{"compound": "Ga2Ti4N3", "space_group": "R-3m, no. 166", "method": "a learned potential, which relaxed it where DFT didn't", "volume after relaxation with a machine-learning potential only [Å³ per atom]": 11.97, "energy of formation from structural optimisation using only a machine-learning force field [eV per atom]": -1.329, "E_hull (ML potential only, no DFT relaxation) [meV per atom]": 39}
{"compound": "HfO2: monoclinic HfO2 with 1 N and 1 Si added, and 1 O removed, in charge state +2, structure b8c189", "method": "Our DFT code (PBEsol)", "energy relative to the initial configuration [eV]": 0.74}
{"compound": "BiSBr", "space_group": "Pnma, no. 62", "method": "r2SCAN+rVV10", "enthalpy of formation [eV per atom]": -0.6, "measured": "formation enthalpy = -0.581 eV per atom (give or take 0.02, at 298 K, from decomposition pressures)"}
{"compound": "1T-RhTe2", "space_group": "P-3m1, no. 164", "method": "DFT-r2SCAN", "net magnetic moment μ [μB/atom]": 0.0}
{"compound": "LuNiSi3", "space_group": "Cmmm, no. 65", "method": "DFT-r2SCAN", "ρ [g/cc]": 6.76, "E_coh [eV per atom]": 5.27, "DOS at the Fermi level [per eV per atom]": 0.225}
{"compound": "AgCuBeI4", "space_group": "I-4, no. 82", "method": "DFT-HSE06", "calculated Eg (direct) [eV]": 3.53}
{"compound": "ThSnI6", "space_group": "P-31c", "method": "r2SCAN+rVV10", "calculated Eg (direct) [eV]": 2.31}
{"compound": "MoRe2Se4", "space_group": "P-1", "system": "interstitial H", "method": "the study of a defect (r2SCAN+rVV10, against HSE06's band edges)", "formation energy of the defect with the Fermi level at mid-gap, under growth conditions that favour it [eV]": 1.94}
{"compound": "Ca2OsH6", "space_group": "Fm-3m, no. 225", "method": "DFT-r2SCAN", "average volume per atom [Å³ per atom]": 10}
{"compound": "NiRhSn4", "space_group": "P4/mmm, no. 123", "method": "DFT-r2SCAN", "average volume per atom [Å³ per atom]": 21}
{"compound": "La2ZnO4", "space_group": "Cmce, no. 64", "method": "DFT-r2SCAN", "average volume per atom [Å³ per atom]": 14}
{"compound": "Si: silicon with 1 As and 3 Si added, in charge state +2, structure 98cc52", "method": "Our DFT code (PBEsol)", "energy relative to the initial configuration [eV]": 0.35}
{"compound": "NV⁻ center in diamond with one Si atom at a side site under (+0.8, +0.8, 0)% strain and with isotopic abundances of 0.7% ¹³C and 4.7% ²⁹Si", "method": "Our DFT code (PBE, 216 sites) and PyCCE", "expected number of nuclear memories per defect": 0.272, "effective transverse relaxation time T2* [µs]": 2.60, "Hahn-echo decay time [ms]": 1.41}
{"compound": "monoclinic As2Se3", "method": "DFT-HSE06", "calculated energy band gap [eV]": 2.0, "measured": "optical gap = 2.1 eV (crystalline, absorption energy)"}
{"compound": "beryllium-doped GaP containing 5 mol% AlP, with a dopant concentration of 10^16.6 cm⁻³, grown at 720 °C and anion share 0.9", "method": "VASP (PBEsol)", "log₁₀ of the hole density in cm⁻³": 16.59, "compensating charge density (log10 of the value in cm⁻³)": 13.86, "log₁₀ of the solubility C_sol in cm⁻³": 19.19, "supersaturation Δμ [eV]": -0.836}
{"compound": "Li4O(OH)2", "space_group": "C2/m", "method": "DFT-r2SCAN", "enthalpy of formation [eV per atom]": -1.7}